Simulation summary

formula & space group & system & experiment & method & result \\
\hline
LaCoSi3 & I4mm & (112) face, NM calculation & - & DFT-r2SCAN & specific surface energy 1.3 J/m^2 \\
B1 TaC & - & - & - & DFT-r2SCAN & logarithmic moment ω_log of the Eliashberg spectral function at the r2SCAN level 19.7 meV; intrinsic London penetration depth calculated with r²SCAN 33 nm; r2SCAN superconducting coherence length in the clean limit 58 nm; Fermi-surface variation of the superconducting energy gap Δ calculated with r2SCAN 26 %; r2SCAN-calculated λ × mean-squared phonon energy 1237 meV² \\
Sr5Cu2O8 & I4/mmm & - & - & r2SCAN+U & four-phonon contribution to the total scattering rate of heat-carrying phonons at 300 K (BTE, r2SCAN+U) 9.8 % \\
LaAgOSe & P4/nmm & - & - & DFT-HSE06 & calculated smallest direct band-gap energy E_g,dir 2.17 eV; calculated E_g (with SOC) 2.05 eV \\
Ca2LaN & P4/nmm & - & - & DFT-r2SCAN & formation energy per atom -0.7 eV per atom \\
BeGeN2 & Pna2_1 & temperature: 300, carriers: holes, doping: 19 & - & DFT-r2SCAN & AMSET-calculated p-type mobility at 300 K along the axis with the second-highest mobility 78 cm² V⁻¹ s⁻¹; relative contribution of polar optical phonons to hole scattering in the pure crystal at 300 K 83 %; inverse hole lifetime due to polar phonons in the impurity-free crystal at 300 K 9.5 per ps; μ_p from AMSET at 300 K and 10¹⁹ holes/cm³ 29 cm² V⁻¹ s⁻¹; σ (p = 10¹⁹ cm⁻³, 300 K, AMSET) 46 S/cm; doping-optimised p-type AMSET power factor along the most favourable axis at 300 K 25.0 μW/(cm K²) \\
zinc-blende BP & F-43m & start: r²SCAN & BP (F-43m): smallest direct gap = 4.25 eV (film, photo- and electroreflectance) & G0W0@r2SCAN & minimum direct G0W0 band gap (r2SCAN starting point) 4.52 eV; lowest direct bandgap relative to the fundamental bandgap (one-shot GW from r2SCAN) 2.37 eV \\
MgV4S8 & F-43m & - & - & DFT-r2SCAN & mean atomic volume 18 Å3/atom \\